According to SCAN, tetragonal AgSi2SrZn [I-4m2] has a cell volume per atom of 19.3 Å^3/atom.
According to MACE-MPA-0 (machine-learned potential), Sr2CaO2ClBr [I4mm] has a cell volume per atom of 21.8 Å^3/atom.
At the HSE06+D3(BJ) level, In2Te5 [C2/m] (+2.25% uniaxial strain along [010]) shows a cell volume per atom of 32.0 Å^3/atom. Experimentally, unstrained In2Te5 (C2/c) has a volume of 35.19 Å³/atom (diffraction).
According to PET-MAD-S 1.6 (machine-learned potential), trigonal Cs3F2H [P-3m1] has a cell volume per atom of 28.5 Å^3/atom.